Task: estimate the DFT (r2SCAN) result for Ti6BSi2 [P-62m].
Answer: e-ph resistivity at 300 K (I ∥ ab) 63.76 μΩ cm, c-axis ρe-ph at 300 K 12.73 μΩ cm, λep 0.201 and 300 K electron mean free path 6.670 nm

Q: What does LC-ωPBE give for rhombohedral SnGeBi₂Se₅ [R3m]?
A: The computed direct gap Eg,dir is 3.329 eV.

Task: estimate the MACE-MPA-0 (machine-learned potential) result for tetragonal ScZrIr₂ [P4/mmm] (remark: doubtful: it relaxed to a cell whose proportions differ from the given one's by over 8%; without LO-TO splitting).
Answer: highest phonon wavenumber at q = 0 (without LO–TO splitting) 265 cm-1

Task: estimate the DFT-LDA result for monoclinic Al₃Ga₂NPAs₃ [Cm].
Answer: V/N 19 Å3/atom

Q: What does r2SCAN+rVV10 give for tetragonal In₂SnPb [I4̄m2] (under uniaxial strain of +2% in the [010] direction, other dimensions fixed)?
A: The electronic DOS in a window of about ±0.2 eV centered on the Fermi energy is 0.515 states/eV per atom, the strain energy is 2.045 meV/atom and the uniaxial stress σ (positive in tension) is 1.104 GPa.

Task: estimate the DFT (r2SCAN) result for cubic TiRu₃C [Pm3̄m].
Answer: D_calc 9.423 g/cm3, avg. NN distance rNN 2.165 Å, a 4.000 Å and average distance from the Ti site to its 12 nearest neighbors 2.828 Å

Task: estimate the rVV10 result for orthorhombic CBrN [Pmmn].
Answer: lowest q = 0 optical phonon frequency ν_opt (minus sign if imaginary) 55.48 cm-1

Q: What does DFT (PBEsol) give for rhombohedral TeSeO₆ [R3̄] (+1.2% axial strain in the [0001] direction)?
A: The V/N is 11 Å3/atom.

Task: estimate the HISS result for orthorhombic TiRh₅ [Cmmm] (-1% axial strain in the [001] direction).
Answer: electronic DOS in a window of about ±0.2 eV centered on the Fermi energy 0.572 states/eV per atom, strain energy 1.313 meV/atom and uniaxial stress σ (positive in tension) -3.025 GPa

Task: estimate the SevenNet-0 (machine-learned potential) result for tetragonal HfPdGe₂ [P4/mmm].
Answer: V/N 17 Å3/atom

Task: estimate the DFT (r2SCAN) result for α-tin monosulfide (biaxial ε∥ = +2%, (100) plane).
Answer: a 11.17 Å, lattice constant b 4.034 Å, lattice constant c 4.641 Å, D_calc 4.788 g/cm3, avg. NN distance rNN 2.637 Å and shortest Sn–neighbor distance in the first coordination shell 2.637 Å
In the lab, SnS (Pnma) shows a = 11.32, b = 4.05, c = 4.242 Å (diffraction, on the paper's own axes). In the lab, unstrained SnS (orthorhombic, Pnma) shows a density of 5.08 g/cm³.

Task: estimate the AK13 result for rhombohedral ZrGe₂N₄ [R3m] (remark: doubtful).
Answer: hole eff. mass (directional harmonic avg.) 0.629 m₀

Q: What does DFT (PBEsol) give for orthorhombic BaIn₂ [Imma]?
A: The electronic DOS in a window of about ±0.2 eV centered on the Fermi energy is 0.229 states/eV per atom.

Q: What does DFT (r2SCAN) give for monoclinic CuAgSiSe₃ [P2₁]?
A: The V/N is 23 Å3/atom.

Q: What does DFT-LDA give for rhombohedral RbAu₃Si [R3m] (biaxial ε∥ = +1.5%, (112̄0) plane)?
A: The strain energy is 2.084 meV/atom and the average in-plane stress (σxx + σyy)/2 (tensile > 0) is 1.104 GPa.

Task: estimate the DFT (PBEsol) result for hexagonal TaW₂ReP₄ [P6̄m2].
Answer: lowest q = 0 optical phonon frequency ν_opt (minus sign if imaginary) 95.19 cm-1, e-ph resistivity at 300 K (I ∥ ab) 27.00 μΩ cm, λep 0.469 and 300 K electron mean free path 5.284 nm

Q: What does hybrid DFT (HSE06) give for hexagonal ZrPdP [P6̄2m]?
A: The V/N is 16 Å3/atom.

Q: What does r2SCAN+D3(BJ) give for Ba4Hf3O10 [I4/mmm]?
A: The static dielectric constant ε0 is 30.

Task: estimate the DFT (PBEsol) result for cubic CaZnAgGa [F4̄3m] (remark: without LO-TO splitting).
Answer: highest phonon wavenumber at q = 0 (without LO–TO splitting) 230 cm-1

Task: estimate the optB88-vdW result for tetragonal Tl₄GeSb₂Te [I4̄2m].
Answer: electronic DOS in a window of about ±0.2 eV centered on the Fermi energy 0.138 states/eV per atom

Q: What does rSCAN give for wurtzite BeO [P63mc] (-2.25% uniaxial strain along [0001])?
A: The computed band gap is 8.5 eV.
Measurements on unstrained BeO (P63mc) find a band gap of 10.6 eV.

Task: estimate the TM result for rhombohedral Mg₃HgSe₂Te₂ [R3m].
Answer: electron band mass 0.12 m₀

Q: What does DFT-LDA give for rhombohedral Sc₃N₂ [R3̄m] (remark: without LO-TO splitting)?
A: The highest phonon wavenumber at q = 0 (without LO–TO splitting) is 543 cm-1.

Task: estimate the DFT (r2SCAN) result for rhombohedral Pb₃Sn₂S₃Se₂ [R3m] (external pressure of 0.5 GPa).
Answer: V/N 27 Å3/atom

Task: estimate the DFT-LDA result for triclinic BaAgI₅Br [P1] (remark: doubtful: the average over energy may be far from the value at the Fermi level itself, and can even change the other way).
Answer: electronic DOS in a window of about ±0.2 eV centered on the Fermi energy 0.526 states/eV per atom

Q: What does hybrid DFT (HSE06) give for tetragonal KAuS₂ [P4/mbm]?
A: The computed direct gap Eg,dir is 2.511 eV and the hole eff. mass (directional harmonic avg.) is 2.145 m₀.

Task: estimate the r2SCAN+D3(BJ) result for LaHO2 [P21/m].
Answer: V/N 13 Å3/atom

Task: estimate the DFT (PBEsol) result for monoclinic Ca₂Mg₃Pd₂ [C2/m] (biaxial ε∥ = +1%, (001) plane).
Answer: V/N 22 Å3/atom

Q: What does DFT (PBEsol) give for Ti2Al3 [P4/m]?
A: The lowest q = 0 optical phonon frequency ν_opt (minus sign if imaginary) is 186.3 cm-1, the e-ph resistivity at 300 K (I ∥ ab) is 28.79 μΩ cm, the c-axis ρe-ph at 300 K is 38.69 μΩ cm, the λep is 0.276 and the 300 K electron mean free path is 5.700 nm.

Task: estimate the DFT (PBEsol) result for SrNiZnGe2 [I4mm].
Answer: E_f -0.4 eV per atom

Q: What does DFT (PBEsol) give for monoclinic CaFeOS [P2₁]?
A: The bulk modulus B0 is 77 GPa.

Q: What does DFT (r2SCAN) give for tetragonal Sr₂MgO₂ClBr [I4mm] (remark: without LO-TO splitting)?
A: The highest phonon wavenumber at q = 0 (without LO–TO splitting) is 532 cm-1.